DFT results

Formula & Symmetry & System & Method & Result & experiment \\
\hline
C$_{5}$H$_{7}$N$_{11}$O$_{6}$ & P-1 & at 4 GPa & rVV10 & average volume per atom 8.6 Å3/atom & C5H7N11O6 (P-1) at ambient pressure: volume = 9.97 Å³/atom (150 K, diffraction) \\
Na$_{2}$UO$_{3}$ & C2/m & - & MACE-MPA-0+D3(BJ) (machine-learned potential) & average volume per atom 13.9 Å3/atom & - \\
TaMnNi$_{6}$ & P4/mmm & - & TM & magnetization M 0.55 μB/atom & - \\
CaBaTi$_{2}$O$_{6}$ & P4mm & on the lattice of CaPbTi2O6 & DFT-PBEsol & bulk elastic modulus 97 GPa & - \\